Computed values

compound  space group  case  theory  volume per atom [Å³/atom]  lab value
BaSrTi₂O₆ (BST 50/50)  P4mm  +2.4% [100] uniaxial strain  r2SCAN+D3(BJ)  12.4  -
TiVO₄  P-42₁m  under biaxial strain of +0.5% in the (001) plane  PBE  10.4  -
WSiC2  Pm  +0.5% uniaxial strain along [010]  r²SCAN  11.6  -
AuInSn  Cm  -  r²SCAN  24.5  -
Mg₂CuGeO₄  Cm  -  PBEsol  10.3  -
Ga5AlN6  R3  -  PBE  11.6  -
SrAl₂ZrO₆  P4/mmm  -  SCAN  10.0  -
HfWO5  Pm  +1.2% uniaxial strain along [001]  PET-OMAD-S (machine-learned potential)  13.7  -
GaAl₃N₄  Pm  33% unlike-species pairs, Pm ordering  PET-MAD-S 1.6 (machine-learned potential)  10.7  -
Sc₃Al₂N₅  I4/mmm  -  CHGNet 0.3.0 (machine-learned potential)  10.4  -
Li2ScTa  Pmm2  -  LDA  17.8  -
LaEuRu₄Al₆  P6/mmm  -  PBEsol  17.5  -
BiAs (bismuth arsenide)  R3m  -  PBEsol  27.2  -
CuIn  P4/mmm  -  PET-MAD-S 1.6 (machine-learned potential)  16.8  -
beta-germanium(II) telluride  -  -  PET-OMAD-S (machine-learned potential)  25.6  volume = 26.81 Å³/atom (diffraction)
CaSi₂ (calcium disilicide)  Fm-3m  -  r²SCAN  24.2  CaSi2 (P-3m1): volume = 22.25 Å³/atom (diffraction)